Compound, Symmetry, Case, measured, Theory, Remark, Result
HfZr2TiO8, Pm, +2.4% biaxial strain in the (001) plane, -, GGA-PBEsol, -, longest Zr bond length in the first coordination shell 2.355 Å; ε⊥ (normal to the (001) plane) -1.937 %
YInAlGaO6, R3, +1% biaxial strain in the (0001) plane, -, PET-OMat-S (machine-learned potential), -, E_strained − E_unstrained 2.731 meV per atom; average in-plane stress (σxx + σyy)/2 (tensile > 0) 3.870 GPa
NbWSe₂Te₂, P3m1, "under uniaxial strain of +3.6% in the [11̄00] direction, other dimensions fixed", -, rev-vdW-DF2, -, nearest-neighbor distance averaged over all atoms 2.650 Å; shortest Te–neighbor distance in the first coordination shell 2.744 Å; longest Te bond length in the first coordination shell 2.822 Å
ordered CdSe₀.₇₅Te₀.₂₅, P3m1, +3% axial strain in the [0001] direction, -, bond-order (force field), without LO-TO splitting, highest Γ-point phonon frequency 217 cm^-1
CaCN₂, R3̄m, applied [0001]–[11̄00] shear of +3%, -, PW91, -, harmonic mean of the directional hole effective masses 0.894 m_e
trigonal Mg₃Sb₂, -, (101̄0)-plane biaxial strain: -1%, unstrained Mg3Sb2 (P-3m1): volume 26.18 Å³/atom (diffraction), SevenNet-0+D3(BJ) (machine-learned potential), -, cell volume per atom 25 A^3/atom
Mo2IrCu, Pmm2, -, -, revPBE, -, DOS(EF) 0.700 states/eV per atom; avg. Fermi velocity vF 3.957 10⁵ m/s
1T-NbS₂, -, -, -, r2SCAN+rVV10, -, cell volume per atom 20 A^3/atom
TaSbS5, I4mm, -, -, GGA-PBE, -, cell volume per atom 38 A^3/atom
In2GaAl3P6, Cm, -, -, PET-MAD-S 1.6 (machine-learned potential), -, cell volume per atom 22 A^3/atom
2H-PbI₂, P3̄m1, "-3.6% (0001) biaxial strain, out-of-plane dimension fixed", -, PBE+D3(BJ), -, nearest-neighbor distance averaged over all atoms 3.205 Å; shortest I–neighbor distance in the first coordination shell 3.205 Å; longest I bond length in the first coordination shell 3.205 Å
NiFe, P2/m, -, -, GGA-PBE, -, computed bandgap 0.0 eV